## (11-20) rhombohedral NiHg2CdPb2 surface (No. 166), film thickness 7.0 Å
PBEsol results
computed band gap: 0.00 eV

## (010) orthorhombic NiAuSn8 surface (No. 21), film thickness 5.8 Å
LDA results
remark: doubtful: it includes the strain energy of another functional's geometry
surface energy: 0.45 J/m2

## tetragonal ordered InAs0.5P0.5 (No. 115), neutral indium-on-phosphorus antisite defect (In_P), 32-atom supercell
PBEsol results
mean outward shift of the defect site's first shell of neighbours: 0.170 Å
largest shift of a host atom: 0.271 Å

## Na3SI (Pm-3m)
PET-OMAD-S (machine-learned potential) results
formation energy: -1.15 eV/atom

## (100) monoclinic HfZrTi4N6 surface (No. 12), film thickness 4.6 Å
PBEsol results
surface energy: 3.16 J/m2

## rock-salt TiN (Fm-3m), neutral Ti vacancy, 32-atom cell, N-rich
PBE results
formation energy: -0.07 eV

## (111) vacancy-ordered double perovskite Rb2TiCl6 surface (No. 225), film thickness 17.7 Å
PBEsol results
ionization potential: 6.70 eV

## (100) tetragonal LiAg3 surface (No. 139), film thickness 4.0 Å
PBEsol results
work function: 4.09 eV

## rocksalt HfN (No. 225)
rev-vdW-DF2 results
remark: doubtful: it includes the strain energy of another functional's geometry
formation energy: -1.95 eV/atom
lab value: formation enthalpy = -373.6 kJ/mol (298 K, Kubaschewski thermochemical tables)

## rhombohedral ordered Ge1.5Si1.5N4 (No. 146)
PBE+D3(BJ) results
computed widest gap near the Fermi level: 3.059 eV
computed gap between filled and empty levels: 3.059 eV

## BaHCl, (100) film, thickness of about 9 Å, with substitution of the outermost Ba by Ca
HSE06@PBE results
computed smallest direct gap: 5.272 eV

## LiAlS2 (P3m1), neutral Li vacancy, 36-atom cell
B3LYP results
computed widest gap near the Fermi level: 1.743 eV
computed gap between filled and empty levels: 0.907 eV
net spin moment of the cell: 1 μB
largest spin moment on one atom: 0.169 μB